First-principles data

At the PET-OMat-S (machine-learned potential) level, Ga5 Mn2 (P4/mbm) shows a volume of 14.9 Å³ per atom. Experimentally, it has a volume of 15.19 Å³/atom (293 K, diffraction).

According to PBEsol, Au1 Fe2 Zr3 (P4/mmm) has a calculated energy gap of 0.00 eV.

According to GAM, AlGa5N5As (P3m1) has an electronic density of states near the Fermi level (within about 0.4 eV) of 0.082 states/eV per atom.

At the SevenNet-l3i5 (machine-learned potential) level, Ac1 Au1 O6 Te1 (P312) shows a volume of 15.5 Å³ per atom.